Formula; Symmetry; System; Method; Remark; Result; experimental value
tetragonal Fr2AsOF5; I4mm, #107; -; DFT (PBEsol); -; "orientationally averaged electronic relative permittivity ε_r,∞ 2.287; long-wavelength refractive index n_∞ averaged over polarisation directions 1.512; Δn (n_e − n_o) 0.002"; -
perovskite TaKO3; -; shear strain of +1.8% between the [001] and [110] directions; DFT (PBEsol); -; "orientationally averaged electronic relative permittivity ε_r,∞ 5.462; long-wavelength refractive index n_∞ averaged over polarisation directions 2.337"; "unstrained TaKO3 (Pm-3m): electronic permittivity = 4.592; unstrained TaKO3 (cubic, Pm-3m): refractive index = 2.24 (single crystal, at 623 nm)"
CsSnCl3; I4/mcm; -; DFT (PBEsol); doubtful; "orientationally averaged electronic relative permittivity ε_r,∞ 5.361; long-wavelength refractive index n_∞ averaged over polarisation directions 2.315"; -
triclinic GaAlBaSiSe6; P1, #1; -; DFT (r2SCAN); -; "orientationally averaged electronic relative permittivity ε_r,∞ 5.744; long-wavelength refractive index n_∞ averaged over polarisation directions 2.397"; -
monoclinic ordered Sc0.4In0.2Al0.4N; C2/m, #12; +1% isotropic strain within the (001) plane; r2SCAN+D3(BJ)-ATM; -; "orientationally averaged electronic relative permittivity ε_r,∞ 7.080; long-wavelength refractive index n_∞ averaged over polarisation directions 2.661"; -
tetragonal HfSiO4; I41/amd, #141; -; DFT (r2SCAN); -; "orientationally averaged electronic relative permittivity ε_r,∞ 3.707; long-wavelength refractive index n_∞ averaged over polarisation directions 1.925; Δn (n_e − n_o) 0.053"; HfSiO4 (phase not stated): electronic permittivity = 3.8
triclinic SnIn2Te3S2; P1, #1; -; DFT (PBEsol); doubtful; "orientationally averaged electronic relative permittivity ε_r,∞ 9.793; long-wavelength refractive index n_∞ averaged over polarisation directions 3.130"; -
tetragonal GaNaSe2; I-42d, #122; -; DFT (PBEsol); -; "orientationally averaged electronic relative permittivity ε_r,∞ 5.634; long-wavelength refractive index n_∞ averaged over polarisation directions 2.374; Δn (n_e − n_o) 0.011"; -
cubic Be3MgSe4; P-43m, #215; -; SOGGA; -; "orientationally averaged electronic relative permittivity ε_r,∞ 5.886; long-wavelength refractive index n_∞ averaged over polarisation directions 2.426; Δn (n_e − n_o) 0.000"; -
tetragonal ordered MgSn0.5Ge0.5P2; I-4, #82; -; DFT (PBEsol); -; "orientationally averaged electronic relative permittivity ε_r,∞ 9.621; long-wavelength refractive index n_∞ averaged over polarisation directions 3.102"; -
InAu2AsS4; P1; at 2 GPa; DFT (PBEsol); doubtful; "orientationally averaged electronic relative permittivity ε_r,∞ 13.29; long-wavelength refractive index n_∞ averaged over polarisation directions 3.645"; -
orthorhombic ordered Mg0.25Cd0.5Zn0.25Te; Pmm2, #25; -; DFT (PBEsol); doubtful; "orientationally averaged electronic relative permittivity ε_r,∞ 7.929; Tr(κ_L)/3 at 300 K 4.815 W/m·K; average κ_L at 300 K (isotopically pure) 4.899 W/m·K; long-wavelength refractive index n_∞ averaged over polarisation directions 2.816"; -
Li2O; P42/mnm; -3.6% biaxial strain in the (110) plane, other dimensions held; DFT-LDA; -; "orientationally averaged electronic relative permittivity ε_r,∞ 3.031; long-wavelength refractive index n_∞ averaged over polarisation directions 1.741"; unstrained Li2O (Fm-3m): electronic permittivity = 2.68 (infrared reflectivity), refractive index = 1.64 (at 590 nm)
Mg2CdZnSe4; Cm; -; DFT (PBEsol); -; "orientationally averaged electronic relative permittivity ε_r,∞ 5.938; long-wavelength refractive index n_∞ averaged over polarisation directions 2.437"; -
monoclinic Al3Cd3SbAs2Se3; Cm, #8; -; DFT (r2SCAN); -; "orientationally averaged electronic relative permittivity ε_r,∞ 7.734; long-wavelength refractive index n_∞ averaged over polarisation directions 2.781"; -
monoclinic RuOsAs4; P2/m, #10; -; DFT (PBEsol); doubtful; "orientationally averaged electronic relative permittivity ε_r,∞ 21.40; Tr(κ_L)/3 at 300 K 30.61 W/m·K; average κ_L at 300 K (isotopically pure) 31.85 W/m·K; long-wavelength refractive index n_∞ averaged over polarisation directions 4.626"; -